DFT results

PBE run on CoVS2Br2, nanosheet (remark: doubtful) finished: work function Φ = 5.0 eV
PET-OMat-S (machine-learned potential) run on AgFeO2 (silver ferrite) in R-3m, no. 166, [1-100] axis strained uniaxially by +3% (remark: doubtful) finished: volume = 13 A^3/atom [observed: unstrained AgFeO2 (R-3m): volume = 12.39 Å³/atom (diffraction)]
PBEsol run on Mg2SmNd in Fm-3m, no. 225, cell parameters taken from Li2SmNd finished: computed electronic band gap = 0.0 eV
LDA run on Fe3Co3Si2 in R3m, no. 160, (0001) in-plane biaxial strain of -3% finished: total magnetic moment per atom = 1.3 Bohr magnetons per atom [observed: unstrained Fe1.5Co1.5Si (alloy, Fm-3m): saturation moment per atom = 1.405 μB (1.8 K, SQUID magnetometry)]
SCAN run on rocksalt vanadium monocarbide in Fm-3m, no. 225, (001) in-plane biaxial strain of -2% finished: electronic DOS in a window of about ±0.2 eV centered on the Fermi energy = 0.514 states/eV per atom, mean magnitude of the group velocity on the Fermi surface = 5.086 10⁵ m/s, strain energy per atom = 18.77 meV atom⁻¹, mean biaxial stress (tension positive) = -16.48 GPa
rigid-ion Morse (force field) run on MgSiO3 (magnesium metasilicate) in C2/m, no. 12, (100) in-plane biaxial strain of -3% (remark: without LO-TO splitting) finished: highest optical phonon frequency at Γ = 967 cm^-1 [observed: unstrained MgSiO3 (R-3): highest zone-centre phonon = 802 cm⁻¹ (powder, 293 K, Raman spectroscopy)]
PBE+D3(BJ) run on GeBi2I2 in R-3m, +2.4% biaxial strain in the (0001) plane (remark: doubtful) finished: electronic DOS in a window of about ±0.2 eV centered on the Fermi energy = 0.044 states/eV per atom
PBEsol run on Sb2O3 (antimony(III) oxide) in P-421c, no. 114 (remark: doubtful) finished: computed electronic band gap = 1.7 eV [observed: Sb2O3 (phase not stated): band gap = 4.2 eV]
PBE0 run on diaspore (HAlO2) finished: computed electronic band gap = 8.4 eV
PBEsol run on B3N2P in Cm, +2.4% uniaxial strain along [010], other dimensions held finished: hole effective mass (harmonic mean over directions) = 0.539 m0, strain energy per atom = 7.767 meV atom⁻¹, σ_uniaxial (tensile > 0) = 13.47 GPa
SevenNet-0 (machine-learned potential) run on Sn8S2Se3Te3 in Pmm2 finished: enthalpy of formation = -0.4 eV/atom
PET-OMat-S+D3(BJ) (machine-learned potential) run on PbZnNCl in P3m1 finished: volume = 22 A^3/atom